Calculated properties

When GaB₂P₂Sb (P3m1) is calculated with HSEsol, the computed electronic band gap is 0.8 eV. When BaScO₂F (P4/mmm) is calculated with HSE06, the computed electronic band gap is 4.8 eV. When RbCdInBr6 (P312) is calculated with HSE06, the computed electronic band gap is 3.9 eV. When wurtzite GaAs (P63mc) (+3% biaxial strain in the (11-20) plane, other dimensions held) is calculated with TPSSh, the computed electronic band gap is 0.5 eV. In experiments on unstrained GaAs (F-43m), the band gap is 1.42 eV (300 K, bulk). We ran PBEsol+SOC on TaCoNi (Imma) and found that its computed electronic band gap is 0.0 eV. We ran PBEsol on ordered Hf₀.₅Ti₀.₅Al (P4/mmm) (+3% shear, axes [001] and [110]) and found that its computed electronic band gap is 0.0 eV. We ran r²SCAN on scandium oxysulfide (Sc₂O₂S) (P-3m1) ((0001) biaxial strain, ε∥ = +3%, ε⊥ = 0) and found that its computed electronic band gap is 2.4 eV. We ran PBEsol+SOC on alpha-TiAu and found that its computed electronic band gap is 0.0 eV. We ran HSE06 on chalcopyrite GaAs₀.₅P₀.₅ (I-42d) and found that its computed electronic band gap is 2.0 eV. As measured, GaAs0.5P0.5 (alloy, F-43m) has a band gap of 2.0 eV (300 K). We ran DD-RSH-CAM on strontium orthosilicate (Sr₂SiO₄) (I4/mmm) and found that its computed electronic band gap is 7.6 eV. We ran PBEsol on hexagonal diamond Si (P63/mmc) (+2% biaxial strain in the (11-20) plane, other dimensions held) and found that its computed electronic band gap is 0.3 eV. When unstrained Si (4-layer polytype, P63/mmc) is measured, the band gap is 1.2 eV (optical transmission). We ran rVV10 on TaMnCrS6 (Cm) and found that its computed electronic band gap is 0.0 eV. When HfSnSSe₃ (Cm) is calculated with r2SCAN0+SOC, the computed electronic band gap is 2.0 eV. When Sr₈RuIr₃ (Pm-3m) (uniaxial ε_[111] = +2%, ε⊥ = 0) is calculated with HISS, the computed electronic band gap is 0.0 eV. When β-gallium(III) oxide (C2/m) is calculated with evGW0@r2SCAN, the computed electronic band gap is 4.7 eV. When Ga2O3 (C2/m) is measured, the band gap is 4.9 eV (monoclinic). When ZnPdPtSi₂ (C2) is calculated with HSE06, the computed electronic band gap is 0.0 eV. We ran HSEsol on TaIr₇ (Fm-3m) and found that its computed electronic band gap is 0.0 eV. When Rb₂NaHgF₆ (Fm-3m) (at the lattice parameters of Rb₂NaZnF₆) is calculated with HSE06, the computed electronic band gap is 0.0 eV. We ran LDA on ZnPdAu₆ (I4/mmm) and found that its computed electronic band gap is 0.0 eV. We ran r²SCAN on LuNbO4 (P2/c) and found that its computed electronic band gap is 3.8 eV. We ran B3PW91 on CsInTe₂ (C2) and found that its computed electronic band gap is 2.7 eV. When CsInTe2 (I4/mcm) is measured, the band gap is 2.16 eV. When CaNi₃B (P4mm) is calculated with HSEsol, the computed electronic band gap is 0.0 eV. We ran LC-ωPBE on MgZnSe2 (P-4m2) (at 3 GPa) and found that its computed electronic band gap is 7.7 eV. When ordered Ga₀.₂Al₀.₈P (I-4) ((110) biaxial strain, ε∥ = +1%, ε⊥ = 0) is calculated with DD-PBE0, the computed electronic band gap is 2.3 eV.